BEEF-vdW predicts that the (101) MnFe2F8 surface [I-42m, No. 121] (t_film = 8.7 Å) (remark: not the ground state; doubtful: the result may owe much to the strain of another method's geometry) has a theoretical E_gap of 0.00 eV.
HSE predicts that ordered Zn0.5Cd0.5GeN2 [Pc, No. 7] has a mean nearest-neighbour (NN) distance of zinc for a coordination number of 4 of 2.076 angstrom and a mean nearest-neighbour (NN) distance of cadmium for a coordination number of 4 of 2.240 angstrom.
GGA-PBEsol gives ordered Mg0.25Hg0.25Zn0.5Te0.25Se0.75 [P1, No. 1] a volume of 26.2 Å3/atom.
r2SCAN+rVV10 gives the (110) ReGaSi surface [P4/nmm, No. 129] (t_film = 11.2 Å) an E_vac − E_F of 4.43 eV.
GGA-PBEsol predicts that the (100) Pd4AgSn surface [C2/m, No. 12] (t_film = 8.4 Å) has an electronic density of states near the Fermi level (within about 0.2 eV) of 0.486 states/eV per atom.
r²SCAN predicts that a neutral Ir-on-Sc antisite (14-fold site) in Sc3Ir2Zn [P4/mmm] (24-atom cell) has a mean outward relaxation of the nearest neighbours around the defect of -0.025 angstrom and a maximum displacement of a host atom from its unrelaxed position of 0.100 angstrom.
As measured, ZrSiO4 (I41/amd) has a volume of 10.90 Å³/atom (diffraction). HSE predicts that ZrSiO4 [Pmn2_1, No. 31] has a volume of 11.0 Å3/atom.
OFR2 gives LaRu2GeP [I4mm, No. 107] (remark: doubtful: it includes the strain energy of another functional's geometry) a formation energy per atom of -0.91 eV/atom.
HSE predicts that a neutral vacancy on the La sublattice in La2Pd4ZnAl3 [C222, No. 21] (30-atom supercell, elemental reference states) (remark: doubtful: it includes the strain energy of another functional's geometry) has an energy of formation of 3.72 eV.
SevenNet-0 (machine-learned potential) gives SrIr4Ga2Ge4 [I-42m, No. 121] a lowest ω_opt(Γ) (< 0 if imaginary) of 45.90 cm-1.
GGA-PBEsol predicts that Ag2HgSiS3Te [Cm, No. 8] has a theoretical E_gap of 0.16 eV.
HSE gives the (010) TiRuO3 surface [P2_1/m, No. 11] (t_film = 11.0 Å) a specific surface energy of 1.53 J/m2.
GAM gives TaSe2 [P-6m2] (remark: doubtful: it includes the strain energy of another functional's geometry) a formation energy per atom of -0.33 eV/atom.
r2SCAN+SOC gives neutral N on the As site (site 1 of 2) in In4NAs2Sb [R3m, No. 160] (32-atom supercell, elemental reference states) (remark: doubtful: it includes the strain energy of another functional's geometry) an energy of formation of 1.58 eV.
r²SCAN gives a (010) film of TaPd6Cu5 (about 12 Å thick ({110} on the underlying tetragonal axes)) an electronic density of states near the Fermi level (within about 0.2 eV) of 0.307 states/eV per atom.
PET-OMat-S+D3(BJ) (machine-learned potential) gives InGaAl4P2Sb4 [Cm] a B_0 of 59 GPa.